DFT results

[HSE06] GaAl3P2As2 (space group Cmm2): lattice parameter along the a axis = 7.878 Å, b-axis length = 7.879 Å, cell parameter along the c axis = 5.573 Å, crystal density = 3.480 g/cm3, average distance from each atom to its closest neighbor = 2.398 Å
[r²SCAN+D3(BJ)] C18H14N2S4 (space group P2_1/c): lattice parameter along the a axis = 8.430 Å, b-axis length = 12.85 Å, cell parameter along the c axis = 7.912 Å, crystal density = 1.538 g/cm3, average distance from each atom to its closest neighbor = 1.250 Å, cell angle beta (conventional cell) = 103.1 deg [lab value: a = 8.506, b = 13.054, c = 7.966 Å (295 K, X-ray diffraction, on the paper's own axes)]
[r2SCAN] Zr6SiGe5 (space group C2): lattice parameter along the a axis = 8.581 Å, b-axis length = 10.11 Å, cell parameter along the c axis = 5.420 Å, crystal density = 7.002 g/cm3, average distance from each atom to its closest neighbor = 2.658 Å, cell angle beta (conventional cell) = 108.8 deg
[r2SCAN] SiGe5O12 (space group Cm), under an applied pressure of 3 GPa: lattice parameter along the a axis = 11.89 Å, b-axis length = 9.303 Å, cell parameter along the c axis = 4.694 Å, crystal density = 4.053 g/cm3, average distance from each atom to its closest neighbor = 1.692 Å, minimum distance from O to its nearest neighbors = 1.599 Å
[r2SCAN] LiLa2O3H (space group Immm): lattice parameter along the a axis = 3.565 Å, b-axis length = 3.769 Å, cell parameter along the c axis = 12.88 Å, crystal density = 6.402 g/cm3, average distance from each atom to its closest neighbor = 2.117 Å [lab value: a = 3.572, b = 3.764, c = 12.979 Å (on the paper's own axes), density = 6.4 g/cm³ (orthorhombic, approximate value)]
[r2SCAN] WTi3O8 (space group Immm): lattice parameter along the a axis = 5.948 Å, b-axis length = 6.537 Å, cell parameter along the c axis = 6.630 Å, crystal density = 5.867 g/cm3, average distance from each atom to its closest neighbor = 1.967 Å, minimum distance from W to its nearest neighbors = 1.969 Å
[r²SCAN+D3(BJ)] SeTe (space group C2/m), +2% biaxial strain in the (001) plane: lattice parameter along the a axis = 6.082 Å, b-axis length = 9.017 Å, cell parameter along the c axis = 4.755 Å, crystal density = 5.589 g/cm3, average distance from each atom to its closest neighbor = 2.584 Å, minimum distance from Te to its nearest neighbors = 2.837 Å
[r2SCAN] Ti6C3S2 (space group C2/m): lattice parameter along the a axis = 5.485 Å, b-axis length = 9.495 Å, cell parameter along the c axis = 5.869 Å, crystal density = 4.431 g/cm3, average distance from each atom to its closest neighbor = 2.164 Å, cell angle beta (conventional cell) = 108.3 deg
[r2SCAN] Ir2Cu3Al3 (space group P3m1), +0.5% biaxial strain in the (0001) plane: lattice parameter along the a axis = 4.184 Å, cell parameter along the c axis = 7.606 Å, crystal density = 9.446 g/cm3, average distance from each atom to its closest neighbor = 2.472 Å, minimum distance from Ir to its nearest neighbors = 2.417 Å, longest Ir–X distance (X = first-shell neighbor) = 2.773 Å
[r2SCAN] zircon-type LuCrO4, ferromagnetic: lattice parameter along the a axis = 7.029 Å, cell parameter along the c axis = 6.192 Å, crystal density = 6.316 g/cm3, average distance from each atom to its closest neighbor = 1.797 Å [lab value: LuCrO4 (I41/amd): a = 7.019, c = 6.19 Å (diffraction)]
[r2SCAN] Ir3Al (space group I4/mcm), (001)-plane biaxial strain: +2%: lattice parameter along the a axis = 5.351 Å, cell parameter along the c axis = 8.019 Å, crystal density = 17.46 g/cm3, average distance from each atom to its closest neighbor = 2.543 Å, minimum distance from Ir to its nearest neighbors = 2.499 Å, longest Ir–X distance (X = first-shell neighbor) = 3.045 Å
[r²SCAN+rVV10] Sr2CoO2Cl2 (space group I4/mmm): lattice parameter along the a axis = 4.029 Å, cell parameter along the c axis = 15.09 Å, crystal density = 4.572 g/cm3, average distance from each atom to its closest neighbor = 2.383 Å [lab value: a = 4.063, c = 15.125 Å (powder X-ray diffraction)]
[r2SCAN] LiGa6Al (space group P4/mmm), under an applied pressure of 10 GPa (remark: doubtful: the k-mesh, or the interpolation on it, may be too coarse): lattice parameter along the a axis = 3.862 Å, cell parameter along the c axis = 7.871 Å
[r²SCAN+rVV10] SnBiS (space group C2/m), under an applied pressure of 6 GPa: lattice parameter along the a axis = 14.89 Å, b-axis length = 3.421 Å, cell parameter along the c axis = 6.993 Å, crystal density = 7.580 g/cm3, average distance from each atom to its closest neighbor = 2.576 Å, minimum distance from Sn to its nearest neighbors = 2.414 Å
[r2SCAN] Pd7Sn3 (space group C2/m), +2% biaxial strain in the (001) plane: lattice parameter along the a axis = 14.71 Å, b-axis length = 4.225 Å, cell parameter along the c axis = 5.633 Å, crystal density = 10.89 g/cm3, average distance from each atom to its closest neighbor = 2.710 Å, minimum distance from Sn to its nearest neighbors = 2.680 Å
[r2SCAN] Ga2Al2B3As7 (space group R3m), under an applied pressure of 10 GPa: lattice parameter along the a axis = 3.620 Å, cell parameter along the c axis = 63.63 Å, crystal density = 5.176 g/cm3, average distance from each atom to its closest neighbor = 2.177 Å, minimum distance from Al to its nearest neighbors = 2.302 Å, longest Al–X distance (X = first-shell neighbor) = 2.388 Å
[rVV10] SiS (space group Cmc2_1), +1.5% strain applied along the [100] axis: lattice parameter along the a axis = 3.408 Å, b-axis length = 13.28 Å, cell parameter along the c axis = 3.972 Å, crystal density = 2.222 g/cm3, average distance from each atom to its closest neighbor = 2.190 Å, minimum distance from S to its nearest neighbors = 2.190 Å [lab value: unstrained SiS (phase not stated): density = 1.853 g/cm³ (288 K)]
[r2SCAN] ordered Cd0.25Hg0.75Te (space group Amm2): lattice parameter along the a axis = 4.651 Å, b-axis length = 9.293 Å, cell parameter along the c axis = 13.14 Å, crystal density = 7.160 g/cm3, average distance from each atom to its closest neighbor = 2.844 Å
[HSE06] LaYO3 (space group P-6m2), (0001)-plane biaxial strain: +1.6%: lattice parameter along the a axis = 6.234 Å, cell parameter along the c axis = 3.123 Å, crystal density = 4.357 g/cm3, average distance from each atom to its closest neighbor = 2.347 Å, minimum distance from Y to its nearest neighbors = 2.322 Å, longest Y–X distance (X = first-shell neighbor) = 2.322 Å
[r2SCAN] Pd4CuAgSn2 (space group P4/nmm), at 4 GPa: lattice parameter along the a axis = 4.413 Å, cell parameter along the c axis = 12.91 Å, crystal density = 11.02 g/cm3, average distance from each atom to its closest neighbor = 2.716 Å, minimum distance from Pd to its nearest neighbors = 2.679 Å, longest Pd–X distance (X = first-shell neighbor) = 3.375 Å
[PBEsol] IrNiPd4 (space group Amm2), +0.75% biaxial strain in the (001) plane: lattice parameter along the a axis = 4.477 Å, b-axis length = 2.719 Å, cell parameter along the c axis = 13.82 Å, crystal density = 13.36 g/cm3, average distance from each atom to its closest neighbor = 2.648 Å, minimum distance from Ir to its nearest neighbors = 2.680 Å
[HSE06+D3] MgV2O2F8 (space group C2/m): lattice parameter along the a axis = 8.524 Å, b-axis length = 6.410 Å, cell parameter along the c axis = 7.630 Å, crystal density = 2.769 g/cm3, average distance from each atom to its closest neighbor = 1.750 Å, cell angle beta (conventional cell) = 116.8 deg
[r2SCAN] Hf3SiC (space group Cmcm), (001)-plane biaxial strain: -2.4%: lattice parameter along the a axis = 3.337 Å, b-axis length = 10.77 Å, cell parameter along the c axis = 8.802 Å, crystal density = 12.08 g/cm3, average distance from each atom to its closest neighbor = 2.340 Å, minimum distance from Hf to its nearest neighbors = 2.245 Å
[HSE06] Ag3AuHg2O8 (space group P-1), +1% strain applied along the [100] axis: lattice parameter along the a axis = 6.043 Å, b-axis length = 5.977 Å, cell parameter along the c axis = 6.555 Å, crystal density = 9.601 g/cm3, average distance from each atom to its closest neighbor = 2.049 Å, minimum distance from Hg to its nearest neighbors = 2.453 Å